Calculated properties

crystal & space group & case & experimental value & method & remark & result \\
\hline
SnTh$_4$Y$_2$Se$_{12}$ & C2/m & element: Se & - & r2SCAN+rVV10 & - & Se vacancy formation energy E$_{vac}$ at the surface 4.63 eV \\
SnMg$_7$ScCa & Amm2 & - & - & r2SCAN meta-GGA & - & rigidity modulus 16 GPa; Young's modulus (Y) 43 GPa \\
As$_{12}$SeS$_8$ & P$\bar{1}$ & - & - & r2SCAN+rVV10 & - & magnetic moment 0.0 μB/atom \\
Sc$_7$HfV$_7$O$_{32}$C(100) surface & Cm & - & - & r2SCAN meta-GGA & - & surface energy γ 0.9 J/m^2 \\
Na2HfGeO5 & P4/nmm & - & - & r2SCAN+rVV10 & - & calculated band-gap energy 4.6 eV \\
In$_2$Au$_2$SeF$_6$ & Fd$\bar{3}$m & - & - & HSE06 hybrid DFT & - & calculated direct band gap 1.79 eV; calculated E$_g$^SOC 1.56 eV \\
Zn$_7$CuLi$_{24}$P$_4$ & P3m1 & - & - & r2SCAN meta-GGA & - & magnetic moment 0.0 μB/atom \\
KHf4Si6Te2 & Cmmm & - & - & r2SCAN+rVV10 & - & average surface energy γ$_{avg}$ of the Wulff particle 0.82 J/m^2; fraction of the Wulff shape covered by the predominant {hkl} family 57 %; Wulff shape flatness 2.88; elongation of the equilibrium morphology 1.12; sphericity Ψ of the equilibrium particle shape 0.76; formation energy E$_f$ of 5 nm NPs -0.581 eV per atom \\
ZnCu$_2$S$_3$ & P6$_3$/mmc & - & - & r2SCAN+rVV10 & - & E$_{form}$ -0.3 eV per atom \\
TaBiO$_5$ & P$\bar{1}$ & - & - & r2SCAN meta-GGA & - & crystal density 8.79 g/cm3; formation energy ΔE$_{cp}$ relative to the most competing phases 175 meV atom⁻¹; cohesive energy E$_c$ 5.40 eV per atom \\
V$_2$CsSb$_2$ & C2/m & - & - & r2SCAN meta-GGA & - & E$_{form}$ -0.3 eV per atom \\
Hf$_2$K$_2$O$_5$ & C2/m & - & - & r2SCAN meta-GGA & - & crystal density 5.26 g/cm3; formation energy ΔE$_{cp}$ relative to the most competing phases 104 meV atom⁻¹; cohesive energy E$_c$ 6.20 eV per atom \\
Zn$_2$CdMg$_2$Se$_5$ & Imm2 & - & - & HSEsol & - & atomic volume 25 Å3/atom \\
Co2CrGe & Fm-3m & - & - & r2SCAN meta-GGA & - & atomic volume 12 Å3/atom \\
VNi$_{16}$Si$_7$O$_{32}$ & P$\bar{4}$3m & - & - & r2SCAN+U & the magnetic order is undecided & magnetic moment 0.0 μB/atom \\
GeO2 & I41/amd & - & GeO2 (P42/mnm): volume 9.21 Å³/atom (diffraction) & HSE06 hybrid DFT & - & atomic volume 10 Å3/atom \\
MgBeAl3BO8 & Pmn21 & - & - & HSE06 hybrid DFT & - & calculated direct band gap 8.29 eV \\
orthorhombic Y2W3O12 & Pbcn & (100) surface, on: cation & - & r2SCAN+U & - & E$_{ads}$(H$_2$O) on a metal or metalloid ion -1.18 eV; E$_{ads}$(NH$_3$) on a metal or metalloid ion -1.18 eV; E$_{ads}$(H$_2$O) − E$_{ads}$(NH$_3$) on a metal or metalloid ion 0.01 eV \\
CoCa$_3$O$_4$ & I$\bar{4}$3m & - & - & r2SCAN meta-GGA & - & crystal density 4.00 g/cm3; formation energy ΔE$_{cp}$ relative to the most competing phases 83 meV atom⁻¹; cohesive energy E$_c$ 5.42 eV per atom \\
Ga$_6$SbIO$_{14}$F$_2$ & C2/m & - & - & r2SCAN meta-GGA & - & E$_{form}$ -1.7 eV per atom \\
ScMg3 & Pm-3m & - & - & r2SCAN meta-GGA & - & magnetic moment 0.0 μB/atom \\
Cs$_2$AsTe$_3$ & P2$_1$/c & - & - & r2SCAN+rVV10 & - & atomic volume 42 Å3/atom \\
InBiSrBaS$_5$(112) surface & Cmc2$_1$ & - & - & r2SCAN+rVV10 & - & surface energy γ 0.7 J/m^2 \\
BaTa$_2$O$_6$ (barium metatantalate) & P6$_3$/mcm & - & BaTa2O6 (hexagonal, P6/mmm): density 7.65 g/cm³ (experimental density); BaTa2O6 (tetragonal, P4/mbm): band gap 3.8 eV & r2SCANh & - & calculated direct band gap 5.84 eV; crystal density 7.05 g/cm3; formation energy ΔE$_{cp}$ relative to the most competing phases 14 meV atom⁻¹ \\